DFT results

PET-OMat-S (machine-learned potential) gives monoclinic zirconium dioxide (-1% biaxial strain in the (001) plane) an energy difference ΔE with respect to the unstrained lattice of 2.621 meV/atom and an avg. in-plane stress (+ = tension) of -3.550 GPa.
r²SCAN gives alpha-cesium tin bromide a crystal density of 4.140 g/cc, an average distance from each atom to its closest neighbor of 3.151 Å, a unit cell dimension a of 5.819 Å and an average distance from the Sn site to its 6 nearest neighbors of 2.910 Å. Measurements on it find a = 5.803 Å (cubic perovskite, 300 K, powder XRD).
GGA-PBEsol gives ordered Si0.5Ge0.5 in R-3m (+1% biaxial strain in the (0001) plane, other dimensions held) an energy difference ΔE with respect to the unstrained lattice of 2.713 meV/atom and an avg. in-plane stress (+ = tension) of 1.998 GPa.
r²SCAN gives a sheet of Hg2MoO4 an ionization energy of 7.26 eV.
PET-OMAD-S (machine-learned potential) gives InGaAl2Sb4 in Pmm2 a volume of 30.2 Å^3/atom.
MACE-MPA-0+D3(BJ) (machine-learned potential) predicts that SrSc2HfO6 in Imm2 has a volume of 12.7 Å^3/atom.
GGA-PBEsol predicts that Au3In5Sn3Sb in Amm2 (-0.75% biaxial strain in the (001) plane) has a longest Sb–X distance (X = first-shell neighbor) of 3.133 Å and a strain perpendicular to the (001) plane of 1.042 %.
r²SCAN+D3(BJ) gives LaCl in R-3m (remark: doubtful: two programs disagree under rev-vdW-DF2) a cell length c of 27.70 Å. Measurements on it find a = 4.103, c = 27.596 Å (ZrBr type, single crystal, X-ray diffraction).
r²SCAN gives PdRu in P4/mmm (on the lattice of NiRu) a N(E) within ~0.2 eV of EF of 1.140 states/eV per atom and a mean carrier speed at the Fermi energy of 5.308 10⁵ m/s.
WC predicts that K2YAuCl6 in Fm-3m (remark: doubtful: it includes the strain energy of another functional's geometry) has an enthalpy of formation of -1.77 eV per atom.
GGA-PBEsol predicts that lanthanum lutetium oxide in P6_3/mmc (at 4 GPa) has a crystal density of 7.801 g/cc, an average distance from each atom to its closest neighbor of 2.194 Å and a shortest interatomic distance involving Lu of 2.135 Å.
r²SCAN predicts that NiAgAl2 in R3m (+3% biaxial strain in the (0001) plane, other dimensions held) has a N(E) within ~0.2 eV of EF of 0.500 states/eV per atom and a mean carrier speed at the Fermi energy of 5.461 10⁵ m/s.
vdW-DF-cx predicts that MgZn2O3 in P3m1 (+0.75% biaxial strain in the (0001) plane) (remark: without LO-TO splitting) has a maximum zone-center phonon frequency (no LO-TO splitting) of 585 cm^-1.
GGA-PBE predicts that corundum-type vanadium(III) oxide (-1.5% uniaxial strain along [0001]) has a ⟨ε⊥⟩ of 0.578 %.
LDA predicts that BaTaAu4Al4 in P4mm has a N(E) within ~0.2 eV of EF of 0.529 states/eV per atom.
PBE+U predicts that SrInCrO4 in Pnma has a maximum spin magnetic moment on a single atom of 1.130 μ_B.
WC gives PbSrTi2O6 in P4mm a direction-averaged hole mass mh (harmonic mean) of 1.496 m0.
GGA-PBE predicts that MnFe2Co2 in Fmmm (-3% biaxial strain in the (001) plane) (remark: doubtful) has an energy difference ΔE with respect to the unstrained lattice of 27.16 meV/atom.
LDA predicts that GeBi2Sb2I2 in R-3m has a computed VBM–CBM gap of 0.34 eV.
PBEsol0 predicts that wurtzite zinc sulphide in P6_3mc has a computed VBM–CBM gap of 4.00 eV. When it is measured, the band gap is 3.91 eV (2H, 2 K, gap at Gamma).
GGA-PBEsol gives Al3PAs2 in P3m1 (+1% biaxial strain in the (0001) plane, other dimensions held) an energy difference ΔE with respect to the unstrained lattice of 2.466 meV/atom and an avg. in-plane stress (+ = tension) of 1.816 GPa.
r²SCAN predicts that HfTaSi2O8 in C2/m (-2.25% biaxial strain in the (100) plane) (remark: doubtful) has a N(E) within ~0.4 eV of EF of 0.076 states/eV per atom.
GGA-PBEsol predicts that Ta3NbO10 in Amm2 (-2.4% biaxial strain in the (001) plane) (remark: doubtful) has a smallest first-neighbour distance of oxygen of 1.838 Å.
GW (G0W0 from PBE) gives LiSbO2 in P4mm (+1.6% uniaxial strain along [110]) a computed VBM–CBM gap of 2.35 eV.
GGA-PBE predicts that ordered Zn0.5Cd0.5SnO3 in Cm (-0.75% uniaxial strain along [001]) (remark: doubtful) has a direction-averaged hole mass mh (harmonic mean) of 1.986 m0.
PBE+U gives Na2CrP2O8 in Pba2 a maximum spin magnetic moment on a single atom of 2.140 μ_B.
PET-OMat-S (machine-learned potential) predicts that Y2VPO8 in I-4m2 has a volume of 13.0 Å^3/atom.
GW (G0W0 from PBE) predicts that arsenopyrite (iron arsenic sulfide) has a computed direct band gap of 1.167 eV. In the lab, FeAsS (P21/c) shows a band gap of 0.78 eV.
bond-order (force field) predicts that zinc blende cadmium telluride in F-43m has a G_Hill of 15.75 GPa, an E_VRH of 41.38 GPa, a stiffness matrix element C11 of 51.97 GPa, a stiffness matrix element C12 of 29.48 GPa and a stiffness matrix element C44 of 19.74 GPa. As measured, it has a shear modulus of 14.2 GPa, a Young's modulus of 36.52 GPa (cubic), a C11 of 56.2 GPa (zinc blende, 77 K), a C12 of 37.4 GPa (zinc blende, 298 K) and a C44 of 20.4 GPa (cubic).
GGA-PBEsol predicts that cubic STO in Pm-3m (+2% biaxial strain in the (001) plane) has an energy difference ΔE with respect to the unstrained lattice of 10.38 meV/atom and an avg. in-plane stress (+ = tension) of 7.029 GPa.
MACE-MPA-0 (machine-learned potential) gives AlInC3N6 in R3c a bulk modulus B of 102 GPa.
PBE+D3(BJ) gives BiSb3Se4Te2 in Pm (+2.4% biaxial strain in the (001) plane) an energy difference ΔE with respect to the unstrained lattice of 7.268 meV/atom and an avg. in-plane stress (+ = tension) of 1.719 GPa.